Computed values

Co$_{3}$Ga$_{2}$Ge [Cmmm, no. 65]; DFT-r2SCAN; calculated band gap: 0.0 eV
K$_{3}$B$_{6}$O$_{10}$Cl [R3m, no. 160]; DFT-r2SCAN; calculated band gap: 6.1 eV
SiCl3 [C2/m]; DFT-HSE06; calculated band gap: 6.2 eV
BaHfWO$_{6}$ [P312, no. 149]; G0W0 with spin-orbit coupling; calculated band gap: 5.3 eV
BaZnGeO$_{4}$ [P6$_{3}$, no. 173]; DFT-HSE06; calculated band gap: 4.8 eV
LiZn3BO5 [C2221]; DFT-r2SCAN; calculated band gap: 2.6 eV
BeCl$_{2}$ [Pn$\bar{3}$m, no. 224]; r²SCAN0; calculated band gap: 8.9 eV
Fe$_{9}$NbO$_{16}$ [P2$_{1}$, no. 4]; r²SCAN+U; calculated band gap: 2.2 eV
PbSi$_{2}$O$_{5}$ [Pmn2$_{1}$, no. 31]; DFT-PBE; calculated band gap: 3.5 eV
ScTaOs2 [P4/mmm]; DFT-r2SCAN; calculated band gap: 0.0 eV
BPS4 [P-4n2]; r²SCANh; calculated band gap: 3.2 eV; vs measured: BPS4 (alloy, Ibam): band gap 3.3 eV (UV-vis-NIR spectroscopy)
KTcO(AsO$_{4}$) [C2/c, no. 15]; DFT-HSE06; calculated band gap: 2.3 eV